Computed values

MACE-MPA-0 (machine-learned potential) run on Ga2SbAs in Pmm2, +2% biaxial strain in the (001) plane, other dimensions held finished: E_strained − E_unstrained = 7.098 meV/atom, average in-plane stress (σ_xx + σ_yy)/2 (tensile > 0) = 2.046 GPa
vdW-DF run on lead tin arsenide (PbSnAs₂) in R3m (remark: doubtful: it includes the strain energy of another functional's geometry) finished: E_form = 0.04 eV atom⁻¹
HSE06@PBE run on magnesium zinc oxide (MgZn₂O₃) in Imm2, +1.2% uniaxial strain along [001] finished: calculated lowest direct band-gap energy E_dir = 3.241 eV; vs measured: MgZn2O3 (alloy, P63mc): band gap 3.99 eV (film, optical transmission)
r2SCAN run on SnSi2C3 in Cm, +1.5% biaxial strain in the (001) plane finished: calculated lowest direct band-gap energy E_dir = 1.711 eV